DFT results

With PBEsol, we obtain for the (11-20) surface of trigonal GaAlNP (#156) (6.9 Å thick film) an electron affinity of 3.76 eV.
With r²SCAN+rVV10, we obtain for the (0001) surface of ilmenite-type LiNbO3 (#148) (18.9 Å thick film) an electron affinity of 2.57 eV. In the lab, LiNbO3 (R3c) shows an electron affinity of 1.5 eV.
Calculations on the (10-10) surface of hexagonal InN (9.2 Å thick film) with LDA yield an electron affinity of 5.13 eV. In experiments on InN (P63mc), the electron affinity is 5.8 eV (approximate value).
Calculations on the point defect V(Te)^{0} (site 5 of 6) in a sheet of Bi2InSbTe6 (20-site supercell) with LAK (remark: doubtful) yield an electron affinity of 4.40 eV.
With RPBE, we obtain for a 2D slab of FeOCl-type TiNBr (number of layers: 1) an electron affinity of 5.35 eV.
Calculations on a 2D slab of rhombohedral InSe (#160) (3-layer) with r²SCAN+rVV10 yield an electron affinity of 4.56 eV. When InSe (layered, R3m) is measured, the electron affinity is 4.45 eV (few layers).
With PBE+D3(BJ), we obtain for the (11-20) surface of trigonal CdZn3S4 (#156) (9.8 Å thick film) an electron affinity of 3.55 eV.
With PBE+D3(BJ), we obtain for the (001) surface of SnGeSi (C2/m) (5.3 Å film, hydrogen-capped) an electron affinity of 3.63 eV.
Calculations on the (100) surface of orthorhombic TiSiO4 (#65) (9.4 Å thick film) with LDA yield an electron affinity of 7.19 eV.
With PBE0@PBE, we obtain for the (110) surface of zinc-blende GaP (F-43m) (9.6 Å film) an electron affinity of 3.87 eV. Experimentally, it has an electron affinity of 3.74 eV ((110) face, photoemission ionisation energy less the band gap).
Calculations on the (001) surface of tetragonal LiBeAs (#129) (18.2 Å thick film) with LDA yield an electron affinity of 2.34 eV.
With PBEsol+D3(BJ), we obtain for a sheet of MgCdCl2Br2 (Cm) (3 layers) (remark: doubtful) an electron affinity of 3.95 eV.